tetragonal Co2 Pd1 Sc3 (P4/mmm, tetragonal), Ni substitutional on Co, site fraction 1/8
functional: r²SCAN
a: 3.199 Å
cell parameter along the c axis: 9.603 Å
doped-site bond distance d_avg, averaged over the 8 nearest neighbours: 2.753 Å
atomic volume change ΔΩ/Ω_0: 0.311 %

FeSi-type ruthenium monosilicide, F substitutional on Si, site fraction 1/16
functional: r²SCAN
a: 4.708 Å
doped-site bond distance d_avg, averaged over the 13 nearest neighbours: 2.747 Å
atomic volume change ΔΩ/Ω_0: -0.109 %

tetragonal Ag1 Al1 Ge1 S4 (I-4, tetragonal)
functional: r²SCAN
a: 5.740 Å
cell parameter along the c axis: 9.653 Å

AgNO3 (P21212), Pb substituting for Ag, 1 in 8
functional: r²SCAN
a: 3.966 Å
cell length b: 6.610 Å
cell parameter along the c axis: 5.152 Å
doped-site bond distance d_avg, averaged over the 6 nearest neighbours: 2.594 Å
atomic volume change ΔΩ/Ω_0: 2.570 %

Zn3GaO4 (I-42m)
functional: r²SCAN
a: 4.598 Å
cell parameter along the c axis: 9.178 Å

melilite-type Ba2CuGe2O7
functional: HSE
a: 8.499 Å
cell parameter along the c axis: 5.454 Å
density: 5.019 g cm⁻³
mean NN distance: 1.916 Å
shortest interatomic distance: 1.723 Å
expt.: a = 8.466, c = 5.445 Å (tetragonal, non-centrosymmetric, X-ray diffraction)

orthorhombic As1 Rh1 S1 (Pca21, orthorhombic)
functional: r²SCAN
a: 5.808 Å
cell length b: 5.818 Å
cell parameter along the c axis: 5.800 Å

tetragonal Ge2 La1 Pd4 (P42/mnm, tetragonal)
functional: r²SCAN
a: 7.938 Å
cell parameter along the c axis: 3.939 Å
density: 9.497 g cm⁻³
mean NN distance: 2.622 Å
shortest interatomic distance: 2.538 Å